First-principles data

| compound | space group | case | theory | result | expt. |
|---|---|---|---|---|---|
| ScBi2FeO6 | R3 | under biaxial strain of +3% in the (0001) plane, other dimensions fixed | PBE0 | calculated band gap 4.09 eV | - |
| RbKRhF6 | F-43m | [001] axis strained by +1.5%, remaining dimensions unchanged | GGA-PBE | density of states within about 0.2 eV of the Fermi level 0.804 states/eV per atom; spin polarisation near the Fermi level -99.61 %; largest spin moment on one atom 0.679 μB | - |
| TiSi3C4 | R3m | - | GGA-PBEsol | lattice constant a 3.123 Å; lattice constant c 31.14 Å; density 3.412 g/cm³; mean distance to the nearest neighbour 1.903 Å | - |
| MoSTe | P3m1 | - | rev-vdW-DF2 | volume 21.5 Å³/atom | - |
| NaCl-type BaSe | - | 1 GPa | GGA-PBE | volume 36.1 Å³/atom | BaSe (Fm-3m) at ambient pressure: volume 35.94 Å³/atom (diffraction) |
| InGa3Se2S2 | P3m1 | at 2 GPa | optB86b-vdW | hole mass (harmonic mean over directions) 0.254 m_e | - |
| InCrV2O8 | C2/m | -1% (001) biaxial strain | GGA-PBEsol | lattice constant a 8.280 Å; lattice constant b 5.564 Å; lattice constant c 6.406 Å; density 4.464 g/cm³; mean distance to the nearest neighbour 1.762 Å; shortest distance from V to its first shell of neighbours 1.664 Å | - |
| ordered Sb2Se0.5Te2.5 | Cm | 2 GPa | r²SCAN+D3(BJ) | calculated band gap 0.15 eV | - |